Calculated properties

HSE06 gives epsilon-oxovanadium(V) phosphate in Cc a calculated band-gap energy of 3.31 eV.
HSE06 gives Li2CaSnSe4 in I-42m a calculated band-gap energy of 2.62 eV.
HSE06 gives PbClF in P-62m a calculated band-gap energy of 4.39 eV. As measured, PbClF (P4/nmm) has a band gap of 5.2 eV (single crystal, reflection spectroscopy).
HSE06 predicts that La2CI2 in R-3m has a calculated band-gap energy of 0.97 eV.
HSE06 gives GaAlSe2 in R3m a calculated band-gap energy of 1.89 eV.
GW (G0W0 from r2SCAN) predicts that RbNaBaH4 in I4mm (start: r²SCAN) has a calculated band-gap energy of 5.54 eV.
HSE06 predicts that Cs2Sn2S3 in I213 has a calculated band-gap energy of 1.63 eV.
HSE06 gives Ba(BH4)2 in Fm-3m a calculated band-gap energy of 6.11 eV.
HSE06 predicts that CuAlAsI in Pmm2 has a calculated band-gap energy of 1.18 eV.
HSE06 predicts that BiPaO4 in Pnna has a calculated band-gap energy of 4.86 eV.
r2SCAN+rVV10 predicts that PH4Br in P4/nmm has a calculated band-gap energy of 4.59 eV.
r²SCAN gives Nb5Pd4P4 in I4/m a calculated band-gap energy of 0.00 eV.